| Compound | Space group | Case | experiment | Method | Remark | Result |
|---|---|---|---|---|---|---|
| CaMgSi | No. 62 | (010)-oriented surface, slab thickness = 6.6 Å | - | PBEsol | - | average distance from each atom to its closest neighbor 2.764 Å; slab thickness between the outermost nuclei 4.878 Å; separation of the closest pair of atoms 2.624 Å |
| MgAl2 | No. 227 | neutral Mg vacancy, supercell of 48 atoms | - | PBE | - | D(E) averaged from about 0.4 eV below to about 0.4 eV above E_F 0.421 states/eV per atom |
| wurtzite AlAs | P63mc | (11-20) surface, 12.0 Å film | - | PBEsol | - | average distance from each atom to its closest neighbor 2.436 Å; slab thickness between the outermost nuclei 10.45 Å; separation of the closest pair of atoms 2.405 Å |
| NiPO3 | No. 12 | nanosheet, layer count 2 | - | rev-vdW-DF2 | not the ground state | CBM depth below vacuum 6.62 eV |
| PbCdTe2 | No. 160 | - | - | PBE+D3(BJ) | - | hole effective mass (harmonic mean over directions) 0.342 m_e; G_H 5.68 GPa; Young's modulus (Voigt–Reuss–Hill average) 15.38 GPa; stiffness matrix element C11 36.05 GPa; stiffness matrix element C12 13.52 GPa |
| RhPt | No. 166 | neutral Rh vacancy, supercell of 32 atoms | - | WC | - | D(E) averaged from about 0.4 eV below to about 0.4 eV above E_F 1.551 states/eV per atom |
| AuBe5-type ZrNi5 | F-43m | V substituting for Zr, 1 in 4 | - | PBE | - | lattice parameter a 6.655 Å; doped-site bond distance d_avg, averaged over the 16 nearest neighbours 2.733 Å; volume change per atom -2.225 % |
| Na2CdPb | No. 216 | (110)-oriented surface, slab thickness = 8.0 Å | - | PBE | - | average distance from each atom to its closest neighbor 3.173 Å; slab thickness between the outermost nuclei 7.526 Å; separation of the closest pair of atoms 3.044 Å |
| t-ZrO2 | - | (100)-oriented surface, slab thickness = 9.0 Å | - | PBEsol | - | valence band maximum below the vacuum level 5.14 eV |
| As2Se3 | No. 14 | - | - | PBE+D3(BJ) | - | hole effective mass (harmonic mean over directions) 0.464 m_e |
| NaBiSe2 | R3m | - | - | PBEsol | - | formation energy from the elements -0.51 eV per atom |
| MgGeN2 | No. 156 | (11-20)-oriented surface, slab thickness = 8.0 Å | - | RPBE | doubtful: it includes the strain energy of another functional's geometry | surface energy σ 0.99 J/m2 |
| B20 RuGe | - | - | band gap 0.15 eV (B20 cubic, ceramic, electrical resistivity) | HSE06 | doubtful: the step to a band edge, which was taken from another method's bands, may not hold here | computed smallest valence-to-conduction band gap at the same k-point 0.658 eV |
| InGaAlAs3 | No. 156 | - | - | MACE-MPA-0+D3(BJ) (machine-learned potential) | without LO-TO splitting | highest optical phonon frequency at Γ 347 1/cm |
| TaMoS4 | - | P-for-S substitution (next to 1 Mo and 2 Ta) in a sheet, 12.5% P substitution | - | optB86b-vdW | doubtful | vacuum work function 6.07 eV |
| SnWO4 | No. 109 | - | SnWO4 (phase not stated): formation enthalpy -1163 kJ/mol (298 K) | r2SCAN | - | formation energy from the elements -1.80 eV per atom |
| HfNbZr4Ti2Si8 | No. 6 | - | - | LAK | - | D(E) averaged from about 0.4 eV below to about 0.4 eV above E_F 0.332 states/eV per atom |
| ordered Al0.25In0.5Ga0.25Te | No. 97 | - | - | PBEsol | - | volume 27.9 Å³ per atom |
| hcp Y | P63/mmc | (10-10) surface, 12.5 Å film | - | PBEsol | - | surface energy σ 1.06 J/m2 |
| WMo2ReS8 | No. 6 | - | - | PBE+D3(BJ) | - | volume 17.0 Å³ per atom |
| ordered Hf0.25Zr0.5Ti0.25O2 | No. 82 | neutral interstitial Cu atom, supercell of 24 atoms | - | PBEsol | - | net spin magnetisation per cell 1 μB; largest local magnetic moment (spin contribution) 0.409 μB |
| SrSO3 | P21/m | (010) surface, 13.1 Å film | - | HSE06@PBE | - | CBM depth below vacuum 1.41 eV |
| L12 LaPd3 | Pm-3m | (111) surface, 4.9 Å film | - | PBE | - | vacuum work function 3.38 eV |
| Ba2SrTi3O9 | No. 6 | neutral O vacancy (site 1 of 9), relative to the pure elements, supercell of 30 atoms | - | PBEsol | doubtful | ΔE_f 5.43 eV |
| GeSi5N8 | Pm | O substituting for N (site 3 of 8), 1 in 16 | - | r2SCAN | doubtful | net spin magnetisation per cell 1 μB |
| ordered Hf0.5Ti0.5Cl4 | No. 3 | I-for-Cl substitution (site 4 of 4), site fraction 1/24 | - | optB88-vdW | - | computed largest eigenvalue gap in the neighborhood of the Fermi level 1.662 eV; computed E_LUMO − E_HOMO 1.662 eV |
| HfMoN2O2 | No. 12 | (110)-oriented surface, slab thickness = 11.2 Å | - | HSE06@PBE | - | valence band maximum below the vacuum level 6.68 eV |
| K | - | slab cut parallel to the (0001) plane, ca. 8 Å thick, outermost potassium exchanged for sodium | - | PBE+SOC | - | vacuum work function 2.65 eV |
| ordered Sn0.5Ge0.25Si0.25O2 | No. 44 | Bi-for-Sn substitution (site 2 of 2), 25% Bi substitution | - | r2SCAN | - | lattice parameter a 6.517 Å; b lattice parameter 6.495 Å; length of lattice vector c 6.081 Å; doped-site bond distance d_avg, averaged over the 6 nearest neighbours 2.148 Å; volume change per atom 3.502 % |
| CdI2-type MgI2 | - | nanosheet, layer count 3 | - | PBE+D3(BJ) | - | cleaving energy 0.23 J/m2 |
| ordered Mg0.5Zn0.5S | No. 26 | - | - | PBE0@PBE | - | computed energy gap 4.46 eV |
| Hf4C3N | No. 221 | - | - | r2SCAN | - | volume 12.2 Å³ per atom |